Calculated properties

According to MACE-MPA-0+D3(BJ) (machine-learned potential), tetragonal YGaN2 [P-4m2, No. 115] has an elastic constant C44 of 29.35 GPa.
According to r²SCAN, a two-dimensional (2D) nanosheet of PbFI has an electron affinity of 4.15 eV.
At the GGA-PBEsol level, monoclinic Mn5O8 [C2/m, No. 12] (+2% biaxial (001) strain at constant perpendicular cell length) (remark: doubtful: this method may have relaxed the cell to another structure than the given one) shows a magnetic moment of 0.08 μB/atom.
At the GGA-PBEsol level, hexagonal CdTe (relaxed from Cmc2_1) shows a volume of 34.2 Å³/atom. Experimentally, CdTe (F-43m) has a volume of 34.01 Å³/atom (diffraction).
According to GGA-PBEsol, tetragonal BaPbSn2O6 [P4/mmm, No. 123] (+3.6% shear deformation between [100] and [001]) (remark: doubtful) has a hole mass (harmonic mean over directions) of 1.173 m_e.
At the GGA-PBE level, rhombohedral Co3NiAl4 [R3, No. 146] (-1.5% axial strain in the [11-20] direction) shows a density of states within about 0.2 eV of the Fermi level of 0.762 states/eV per atom, an energy relative to the unstrained cell of 1.549 meV/atom and a uniaxial stress, positive in tension of -2.664 GPa.
At the PET-OMat-S (machine-learned potential) level, tetragonal LaNi2Ge2 [I4/mmm, No. 139] shows a volume of 17.5 Å³/atom.
According to revPBE, orthorhombic Ba3Mg2Hf3As10 [Amm2, No. 38] has a density of states within about 0.4 eV of the Fermi level of 0.324 states/eV per atom.
At the GGA-PBE level, trigonal ReMoSSe3 [P3m1, No. 156] shows a density of states within about 0.2 eV of the Fermi level of 0.569 states/eV per atom and a spin polarisation near the Fermi level of 15.30 %.
According to LDA, rock-salt ScP [Fm-3m] has a volume of 17.6 Å³/atom. In experiments on it, the volume is 18.74 Å³/atom (diffraction).
According to GGA-PBEsol, rhombohedral AlB12C2 [R-3m, No. 166] has a volume of 7.7 Å³/atom.
According to GGA-PBE, ilmenite CdSnO3 has a volume of 13.8 Å³/atom.
According to revPBE, a two-dimensional (2D) nanosheet of SnSe2 has a lowest optical phonon at the zone centre (negative if imaginary) of 103.6 cm⁻¹.
At the PET-OMAD-S+D3(BJ) (machine-learned potential) level, rhombohedral Sb2SeTe2 [R3m, No. 160] shows a formation energy of -0.15 eV/atom.
According to r²SCAN+rVV10, VSnS3Se [P3m1] has a magnetic moment of 0.17 μB/atom.
At the GGA-PBEsol level, trigonal Ta2Si [P-3m1, No. 164] shows a density of states within about 0.2 eV of the Fermi level of 0.421 states/eV per atom, a mean Fermi velocity of 4.798 10⁵ m/s, a Drude plasma energy (mean over directions) of 4.525 eV, a Drude plasma energy (in the basal plane) of 4.779 eV, a Drude plasma energy (along c) of 3.968 eV and a resistivity times mean free path, ρλ (mean over directions) of 14.74 10⁻¹⁶ Ω m².
At the revPBE+D3 level, tetragonal Zn2SSe [P-4m2, No. 115] (under biaxial strain of +1.6% in the (110) plane) shows an energy relative to the unstrained cell of 2.266 meV/atom and a mean in-plane stress, positive in tension of 0.958 GPa.
At the GGA-PBEsol level, monoclinic Sc2AlN3 [Cm, No. 8] shows an electron effective mass of 0.57 m_e.
At the r²SCAN level, monoclinic NaFe5Ta4O18 [Cm, No. 8] shows a magnetic moment of 0.18 μB/atom.
At the GGA-PBE level, monoclinic SnSi5C2Ge4 [Cm, No. 8] (+0.8% axial strain in the [100] direction) shows a longest distance from C to its first shell of neighbours of 2.262 Å and a mean transverse strain of -0.209 %.
According to SevenNet-0 (machine-learned potential), Mg4SnSiO8 [C2/m] has a shear modulus (Hill average) of 69.12 GPa, a Young's modulus (Hill average) of 178.5 GPa, a Poisson's ratio (Hill average) of 0.291, a longitudinal speed of sound in a polycrystal of 7.638 km/s, a transverse speed of sound in a polycrystal of 4.145 km/s and an elastic Debye temperature of 619.7 K.
At the r²SCAN+D3(BJ) level, Ge7C [Amm2] shows a volume of 19.8 Å³/atom.
According to GGA-PBEsol, orthorhombic HfV2Si3 [Cmmm, No. 65] has a density of states within about 0.2 eV of the Fermi level of 0.604 states/eV per atom.
At the GGA-PBE level, monoclinic InGa5P6 [Cm, No. 8] (under biaxial strain of -1.5% in the (001) plane) (remark: without LO-TO splitting) shows a highest zone-center phonon of 375 cm-1.
At the LDA level, tetragonal Cu2NiO3 [P42/mmc, No. 131] (-1.2% axial strain in the [110] direction) shows a density of states within about 0.4 eV of the Fermi level of 0.601 states/eV per atom, an energy relative to the unstrained cell of 0.124 meV/atom and a uniaxial stress, positive in tension of -0.293 GPa.
According to SCAN, InVC2 [P63mc] (remark: doubtful: it includes the strain energy of another functional's geometry) has a formation energy of 0.56 eV/atom.
According to PET-OMat-S (machine-learned potential), orthorhombic MnFe2 [Fmmm, No. 69] has a volume of 11.2 Å³/atom.
At the GGA-PBEsol level, Mo3CrCN3 [Pm] (at 1.5 GPa) shows a density of states within about 0.2 eV of the Fermi level of 0.517 states/eV per atom.
According to GGA-PBEsol, monoclinic Ta5Nb [P2/m, No. 10] has a lowest optical phonon at the zone centre (negative if imaginary) of 63.71 cm⁻¹.
According to PBE+U, tetragonal FeVSbO6 [P42nm, No. 102] has a lattice constant a of 4.637 Å and a lattice constant c of 9.258 Å.
According to GGA-PBEsol, hexagonal HfNbN2 [P-6m2, No. 187] (at 5 gigapascals) has a lattice constant a of 3.005 Å, a lattice constant c of 5.466 Å, a density of 11.63 g/cm³, a mean distance to the nearest neighbour of 2.198 Å, a shortest distance from Hf to its first shell of neighbours of 2.230 Å and a longest distance from Hf to its first shell of neighbours of 2.230 Å.
At the PET-OMat-S (machine-learned potential) level, monoclinic MgCo3O4 [P2/m, No. 10] (remark: doubtful) shows a shear modulus (Hill average) of 81.10 GPa, a Young's modulus (Hill average) of 206.7 GPa, a Poisson's ratio (Hill average) of 0.275, a longitudinal speed of sound in a polycrystal of 6.822 km/s, a transverse speed of sound in a polycrystal of 3.804 km/s and an elastic Debye temperature of 588.9 K.